First-principles data

Compound  Symmetry  observed  Theory  Mean atomic volume [Å3/atom]
monoclinic NaMn2O4  Pm, no. 6  -  r2SCAN+U  10.0
trigonal BaRu2O6  P-31m, no. 162  -  r2SCAN+rVV10  14.7
tetragonal Cs2AgF6  I4/mmm, no. 139  -  HSE06  21.9
rhombohedral Rb2Sn2O3  R-3m, no. 166  volume = 23.07 Å³/atom (diffraction)  r²SCAN  23.3
monoclinic Si4O7BrCl  C2/m, no. 12  -  r²SCAN  23.1
Ti2CCl2 MXene  -  -  r2SCAN+rVV10  15.4
cubic Na4SiSe4  P-43n, no. 218  Na4SiSe4 (Pnma): volume = 25.83 Å³/atom (294 K, diffraction)  r2SCANh  24.6
monoclinic BiGaO3  Cm, no. 8  -  r2SCAN+rVV10  12.8